DFT results

Task: estimate the PBEsol result for ZnCoAsBr (R3m, #160).
Answer: mass density 5.927 g/cm3, mean nearest-neighbour distance 2.313 Å, lattice parameter along the a axis 3.503 Å, lattice parameter c 22.08 Å and mean distance d_avg of the 3 nearest atoms from the Co site 2.242 Å

Q: What does HSE06@PBE give for NbTaNa2O6 (R3, #146) (+1% biaxial strain parallel to (0001))?
A: The computed direct gap Eg,dir is 4.606 eV.

Task: estimate the CHGNet 0.3.0+D3(BJ) (machine-learned potential) result for w-AlN (pressure: 10 GPa).
Answer: atomic volume 9.9 Å^3/atom
When AlN (P63mc) at ambient pressure is measured, the volume is 10.43 Å³/atom (diffraction).

Task: estimate the PBEsol result for SnGeN2 (Ima2) (+1.2% shear strain between [001] and [100]).
Answer: mean nearest-neighbour distance 1.954 Å, shortest N–neighbor distance in the first coordination shell 1.831 Å and largest N–ligand distance in the first coordination shell 1.903 Å

Q: What does PET-OMat-S (machine-learned potential) give for BaNa2NI (P4/mmm, #123)?
A: The atomic volume is 27.3 Å^3/atom.

Q: What does PBEsol give for SnNi2Co2Si7 (Fmm2, #42)?
A: The computed electronic band gap is 0.00 eV.

Q: What does HSE06 give for IrCs2Cl6 (Fm-3m, #225)?
A: The net spin moment is 0.11 μB/atom.

Q: What does PBE give for CuAl (P63/mmc, #194)?
A: The N(E) within ~0.2 eV of EF is 0.428 states/eV per atom and the mean magnitude of the group velocity on the Fermi surface is 9.603 10⁵ m/s.

Task: estimate the RPBE result for a nanosheet of Pd2SeTe (remark: doubtful).
Answer: workfunction 4.51 eV

Q: What does r2SCAN give for HfTa2MoC4 (Pmm2)?
A: The N(E) within ~0.2 eV of EF is 0.332 states/eV per atom.

Task: estimate the WC result for zinc-blende AlP (F-43m).
Answer: average electron effective mass 0.32 m_e

Q: What does PBE give for zinc blende CdTe (+3% biaxial strain parallel to (111))?
A: The atomic volume is 37.6 Å^3/atom.
When unstrained CdTe (F-43m) is measured, the volume is 34.01 Å³/atom (diffraction).

Task: estimate the CHGNet 0.3.0 (machine-learned potential) result for fcc Ir (Fm-3m, #225).
Answer: bulk modulus 351 GPa
In experiments on it, the bulk modulus is 358 GPa (298 K).

Q: What does PBE give for NbTiO4 (P-4m2, #115) (pressure: 8 GPa)?
A: The computed electronic band gap is 0.00 eV.

Q: What does rev-vdW-DF2 give for Mo4S4Se3Te (Pm, #6)?
A: The formation energy is -0.80 eV atom⁻¹.

Task: estimate the PBEsol result for CsCl-type AlCo (+2% biaxial strain parallel to (001)).
Answer: atomic volume 11.6 Å^3/atom

Task: estimate the LDA result for ZrCaSb2 (R-3m, #166).
Answer: atomic volume 26.2 Å^3/atom

Task: estimate the PET-OMat-S (machine-learned potential) result for Mg3PtSe2Te2 (Pmmm).
Answer: lowest zone-center optical phonon frequency (negative if imaginary) -79.98 cm⁻¹

Q: What does PBE give for Co4YB (P6/mmm, #191) (ferromagnetic configuration)?
A: The net spin moment is 0.62 μB/atom.
As measured, Co4YB (P6/mmm) has a saturation moment per atom of 0.443 μB.

Q: What does MACE-MPA-0 (machine-learned potential) give for Zr2Ba2Se3Te3 (P-6m2, #187) (remark: without LO-TO splitting)?
A: The highest phonon wavenumber at q = 0 (without LO–TO splitting) is 215 cm⁻¹.

Q: What does PBEsol give for ScCuO2 (P-6m2, #187)?
A: The N(E) within ~0.2 eV of EF is 0.256 states/eV per atom and the mean magnitude of the group velocity on the Fermi surface is 2.144 10⁵ m/s.

Task: estimate the PBE result for Ti3SiO8 (C2/m, #12) (+0.8% biaxial strain parallel to (001)).
Answer: computed direct gap Eg,dir 1.409 eV

Q: What does PBEsol give for VTa3 (P2/m, #10) (+0.8% biaxial strain parallel to (001))?
A: The N(E) within ~0.2 eV of EF is 1.468 states/eV per atom, the energy relative to the unstrained structure is 1.766 meV per atom and the average in-plane normal stress (+ tensile, − compressive) is 1.951 GPa.

Q: What does PBEsol give for Ni4Pd2PtFe (P4mm, #99)?
A: The net spin moment is 0.80 μB/atom.